First-principles data

Compound  Space group  System  Method  Remark  Result  experimental value
HfZr2CN2  I4mm  -  PBE  -  density of electronic states g(E) within roughly 0.2 eV on either side of the Fermi level 0.264 states/eV per atom; VRH shear modulus G 171.2 GPa; VRH-averaged elastic modulus E 417.0 GPa; C11 470.2 GPa; C12 169.3 GPa; C13 108.1 GPa  -
Tl3SbS4  I-43m  -  PET-MAD-S 1.6 (machine-learned potential)  -  mean atomic volume 29.1 Å3/atom  Tl3SbS4 (P1): volume = 27.74 Å³/atom (diffraction)
InB2P3(100) surface  Imm2  5.1 Å film  LDA  -  electron work function 5.36 eV  -
ordered BiSbS0.5Te2.5  P1  neutral tellurium-site vacancy (site 1 of 5), 30-atom cell  HSE06@PBE  -  calculated widest gap in the density of states around EF 0.382 eV; calculated energy gap between occupied and unoccupied states 0.382 eV  -
BiSb3Te6  Cm  neutral tellurium-site vacancy (site 4 of 6), 30-atom cell  PBE+D4  doubtful: the average over energy may be far from the value at the Fermi level itself, and can even change the other way  density of electronic states g(E) within roughly 0.4 eV on either side of the Fermi level 0.277 states/eV per atom  -
ordered In0.8Al0.2P0.4As0.6(100) surface  C2  18.7 Å film  PBEsol  -  EA 3.55 eV  -
MnP-type PtGe  Pnma  -  PBEsol  -  a-axis lattice constant 5.740 Å; unit cell dimension b 3.702 Å; c lattice constant 6.090 Å; calculated density 13.74 g/cm3; average nearest-neighbour interatomic distance 2.487 Å; min. internuclear distance 2.487 Å  a = 5.732, b = 3.701, c = 6.088 Å (diffraction, on the paper's own axes)
NbSnS3Se  Cm  N substituting for S (site 5 of 6), 1 in 18  rVV10  -  density of electronic states g(E) within roughly 0.4 eV on either side of the Fermi level 0.245 states/eV per atom  -
CdHgS2  P-4m2  Au substituting for Cd, 1 in 8  mBJ  -  calculated widest gap in the density of states around EF 1.034 eV; calculated energy gap between occupied and unoccupied states 0.000 eV  -
ordered Ga0.8Al0.2Bi  Imm2  -  PBEsol  -  formation energy per atom 0.07 eV/atom  -
ordered InBr0.75Cl0.25  Cm  -  PBE  -  mean atomic volume 33.7 Å3/atom  -
hexagonal delafossite ScCuO2(11-20) surface  -  6.4 Å film  PBEsol  -  specific surface energy 1.05 J/m²  -
TiVO4  P-421m  -  PBEsol  -  density of electronic states g(E) within roughly 0.4 eV on either side of the Fermi level 0.393 states/eV per atom; spin polarisation in the vicinity of the Fermi level 80.71 %; VRH shear modulus G 103.9 GPa; VRH-averaged elastic modulus E 271.6 GPa; C11 296.8 GPa; C12 213.2 GPa  -
ordered W0.75Mo0.25  R-3m  -  PBE  -  density of electronic states g(E) within roughly 0.2 eV on either side of the Fermi level 0.496 states/eV per atom; avg. Fermi velocity vF 7.533 10⁵ m/s  -
ordered Hf0.5Ti0.5Si1.5Ge0.5  Cm  molybdenum on the titanium site (site 1 of 2), 1 in 4  PBEsol  -  density of electronic states g(E) within roughly 0.4 eV on either side of the Fermi level 0.380 states/eV per atom  -
PdAuAl4  R-3m  -  PW91  -  density of electronic states g(E) within roughly 0.2 eV on either side of the Fermi level 0.345 states/eV per atom  -